Simulation summary

Within DFT (PBEsol), PtCaGe [Pnma] is found to have a total magnetic moment per atom of 0.00 μB per atom.
Within r²SCAN+U, a neutral vanadium vacancy (Vac_V) in V2TiO4 [P-1] is found to have a vacancy-induced change in total magnetic moment of 1 Bohr magnetons.
Within DFT (r2SCAN), Na2SiN2 [Ibam] is found to have a crystal density of 2.74 g cm⁻³, a formation energy with respect to competing phases of -27 meV per atom and a crystal binding energy relative to isolated atoms of 4.06 eV/atom.
Within hybrid DFT (HSE06), AgSbS [Pnma] is found to have a computed band gap of 0.82 eV.
Within DFT (r2SCAN), the PdMg2Sr (130) surface [Cmcm] is found to have an E_vac − EF of 3.19 eV.
Within r²SCAN+rVV10, UAs2 [P4/nmm] is found to have a shear modulus of elasticity of 57 GPa and a Young's modulus of 143 GPa.
Zn2Nd2Te [R-3m] was studied in DFT (r2SCAN) (remark: 4f moments left out), where its total magnetic moment per atom equals 0.00 μB per atom.
Within r²SCAN+rVV10, Ga2GeSiSb2 [P3m1] is found to have a total magnetic moment per atom of 0.00 μB per atom.
Pt3NaB [P6/mmm] was studied in DFT (r2SCAN), where its V/N equals 14.8 Å³ per atom. Measurements on it find a volume of 14.67 Å³/atom (diffraction).
Indium-site nickel (NiIn) in brownmillerite-type In2Sr2O5 was studied in the study of a defect (r²SCAN, against HSE06's band edges), where its defect formation energy E_f (EF at midgap, most favorable chemical potentials) equals 0.51 eV.
Within DFT (r2SCAN), delafossite CuYO2 [R-3m] is found to have a computed lowest direct bandgap of 2.95 eV.
Within RPBE, the (301) surface of Cu8Si [I4/mmm] (remark: on (301), nearest to Cu, at a higher saddle than the lowest, with the bond at 1.27 Å) is found to have an ETS for O2 dissociation in RPBE of 0.13 eV.
InRhSb [Aem2] was studied in r²SCAN+rVV10, where its E_form equals -0.42 eV/atom.
the GaSrP (001) surface [Pnma] was studied in DFT (r2SCAN), where its specific surface energy equals 0.70 J m-2.
ZnMg2O3 [P-3m1] was studied in r²SCANh, where its V/N equals 9.4 Å³ per atom.
Rb2BaTa2O7 [I4/mmm] was studied in DFT (LDA), where its shear modulus of elasticity equals 56 GPa and its Young's modulus equals 143 GPa.
Within RPA, on RPBE's structures, the MoW2 (001) surface [Fmmm] is found to have a RPA adsorption energy of CO of -1.52 eV.
CuYAs2 [P4/nmm] was studied in DFT (r2SCAN), where its V/N equals 18.7 Å³ per atom. Experimentally, it has a volume of 18.67 Å³/atom (293 K, diffraction).
wolframite-type MoNiO4 was studied in hybrid DFT (HSE06), where its E_form equals -1.79 eV/atom. When MoNiO4 (C2/m) is measured, the formation enthalpy is -251.3 kcal/mol (298 K).
Within DD-r²SCANH with spin-orbit coupling, CsNaTiO3 [Cmcm] is found to have a minimum direct energy gap less the fundamental gap with the dielectric-dependent hybrid DD-r²SCANH of 0.06 eV.
Within DFT (PBEsol), the RuZrSi (20-21) surface [P-62m] is found to have an E_vac − EF of 4.22 eV.
Ag2Al2SeS3 [C2] was studied in r²SCANh, where its V/N equals 22.0 Å³ per atom.
Within DFT (r2SCAN), Ta5HfC4 [C2/m] is found to have a shear modulus of elasticity of 136 GPa and a Young's modulus of 348 GPa.
NiMg3O4 [Pm-3m] was studied in r²SCAN+U, where its shear modulus of elasticity equals 129 GPa and its Young's modulus equals 310 GPa.
Within r²SCAN+rVV10, Rb2TeS [Pnma] is found to have a crystal density of 3.85 g cm⁻³, a formation energy with respect to competing phases of 2 meV per atom and a crystal binding energy relative to isolated atoms of 2.89 eV/atom.
Within r²SCAN+rVV10, Sn4Mg4Ca3 [Immm] is found to have a total magnetic moment per atom of 0.00 μB per atom.
AlBaBO4 [R3] was studied in DFT (r2SCAN), where its total magnetic moment per atom equals 0.00 μB per atom.
Within DFT (r2SCAN), Ti36CS36 [P-6m2] (spin polarization neglected) is found to have an E_form of -1.50 eV/atom.
Within DFT (r2SCAN), Nb4GaC2 [P63/mmc] is found to have a crystal density of 7.73 g cm⁻³, a formation energy with respect to competing phases of 13 meV per atom, a crystal binding energy relative to isolated atoms of 6.87 eV/atom and an electronic density of states at the Fermi level N(EF) of 0.30 per eV per atom.
Within DFT (PBEsol), SnIrMg2 [P6_3/mmc] is found to have a total magnetic moment per atom of 0.00 μB per atom.
The (01-15) surface of In4SnSe8 [R3m] was studied in DFT (r2SCAN), where its specific surface energy equals 0.29 J m-2.
La11V4O26 [P1] was studied in r²SCAN+U, where its compression modulus equals 92 GPa.